First-principles data

formula & symmetry & system & theory & remark & result & measured \\
\hline
Sr2ZnS2F2 & P-4m2, #115 & - & evGW@r²SCAN & - & calculated min. direct gap 5.000 eV & - \\
BaAs2InS4 & I222, #23 & - & DFT (PBEsol) & - & lowest zone-center optical phonon frequency (negative if imaginary) -100.5 cm⁻¹ & - \\
Zn2Hf2BiSb & Imma, #74 & - & r²SCAN+D3(BJ) & - & average DOS within approximately ±0.4 eV of the Fermi level 0.373 states/eV per atom & - \\
BeZn3Te4 & P-43m & - & DD-r²SCANH & - & calculated E_gap 2.90 eV & - \\
PdSbAs & Pmn2_1, #31 & +1.6% biaxial strain parallel to (001), zero out-of-plane strain & SevenNet-0 (machine-learned potential) & doubtful: it relaxed to a cell whose proportions differ from the given one's by over 8% & lowest zone-center optical phonon frequency (negative if imaginary) 32.45 cm⁻¹ & - \\
Ba2Ca2BiTe2Br & I4/mmm, #139 & - & PET-OMat-S (machine-learned potential) & - & volume per atom 39.5 Å³/atom & - \\
GaAl2N3 & I4/mmm & - & r2SCAN meta-GGA & - & calculated min. direct gap 4.204 eV & GaAl2N3 (alloy, P63mc): band gap = 4.87 eV (film, optical transmittance and reflectance) \\
TaPtGe & P2_1/m, #11 & - & PET-OMat-S (machine-learned potential) & without LO-TO splitting & highest-frequency Γ mode without LO–TO splitting 230 cm⁻¹ & - \\
MgIn2SnAs4 & I-42m, #121 & +1% (001) biaxial strain & DFT (PBEsol) & - & strain energy 1.128 meV/atom; average in-plane stress (σxx + σyy)/2 (tensile > 0) 0.638 GPa & - \\
MgHgTe2 & P3m1 & - & WC & - & directional harmonic mean hole mass ⟨1/mh*⟩⁻¹ 0.136 m_0; G_Hill 12.11 GPa; VRH-averaged elastic modulus E 33.16 GPa; single-crystal elastic constant C11 61.31 GPa; single-crystal elastic constant C12 37.30 GPa & - \\
B4 magnesium selenide & - & +2% biaxial strain parallel to (0001), zero out-of-plane strain & G0W0+BSE & - & refractive index n at 589 nm with electron-hole interaction 2.221 & unstrained MgSe (rock salt, Fm-3m): refractive index = 2.44 (at 589 nm) \\
TlGa3Al2P6 & P3m1, #156 & - & DFT-LDA & doubtful & conduction-band effective mass 0.18 m_0 & - \\
La2Hf2O7 (LHO) & C2/m, #12 & - & r²SCAN+D3(BJ)-ATM & - & volume per atom 17.9 Å³/atom & - \\
Y2GeS & R-3m, #166 & - & DFT-LDA & - & formation enthalpy -1.65 eV atom⁻¹ & - \\
β-YPS & C2/m, #12 & +0.75% (100) biaxial strain & DFT (PBEsol) & - & calculated min. direct gap 4.829 eV & - \\
CO2 (carbon dioxide) & R-3c, #167 & at p = 3 GPa & HSE06+D3(BJ) & - & calculated E_gap 8.71 eV & - \\
lonsdaleite (carbon) & P6_3/mmc, #194 & - & DFT (PBEsol) & - & single-crystal elastic constant C44 461.9 GPa; maximum zone-centre vibrational frequency of the computational cell 1311 cm⁻¹; Poisson's ratio νH in the Hill approximation 0.076; longitudinal wave velocity of the polycrystalline aggregate 18.12 km s⁻¹; vt (polycrystal) 12.28 km s⁻¹; θD from the mean sound velocity 2240 K & C (cubic, Fd-3m): longitudinal speed of sound = 18.2 km/s; C (diamond, Fd-3m): Poisson's ratio = 0.07 (CVD), transverse speed of sound = 12.8 km/s, Debye temperature = 1860 K \\
PbCdZn6Se8 & P-42m, #111 & - & r2SCAN meta-GGA & - & calculated min. direct gap 1.616 eV & - \\
ordered In0.25Al0.75As0.5Sb0.5 & R3m, #160 & -1.5% (0001) biaxial strain & HSE06 hybrid DFT & - & a-axis length 4.202 angstrom; unit-cell parameter c 42.16 angstrom; calculated density 4.551 g/cc; average nearest-neighbor distance 2.552 angstrom; smallest first-neighbour distance of arsenic 2.450 angstrom; longest As–neighbour distance in the first coordination sphere 2.650 angstrom & - \\
MoP (molybdenum monophosphide) & P-6m2, #187 & +0.8% uniaxial deformation along [1-100] & DFT (PBEsol) & - & lowest zone-center optical phonon frequency (negative if imaginary) 408.3 cm⁻¹ & - \\
IrAl5 & Pmmm & +1.6% biaxial strain in the (010) plane & HISS & - & average DOS within approximately ±0.2 eV of the Fermi level 0.296 states/eV per atom; strain energy 4.685 meV/atom; average in-plane stress (σxx + σyy)/2 (tensile > 0) 3.408 GPa & - \\
ordered PbSe1.5S0.5 & Pm, #6 & - & DFT (PBEsol) & doubtful: the cell and its end members may not have kept one structure & formation energy referenced to the Pnnm phases of PbSe2 and PbS2 1.450 meV/atom & - \\
MnPtAg & I4mm, #107 & - & DFT-LDA & - & formation enthalpy 0.14 eV atom⁻¹ & - \\
TiNi2 & Fd-3m & -0.8% uniaxial strain along [001] & DFT (PBEsol) & - & average DOS within approximately ±0.2 eV of the Fermi level 1.322 states/eV per atom; strain energy 0.520 meV/atom; uniaxial stress σ (positive in tension) -1.747 GPa & - \\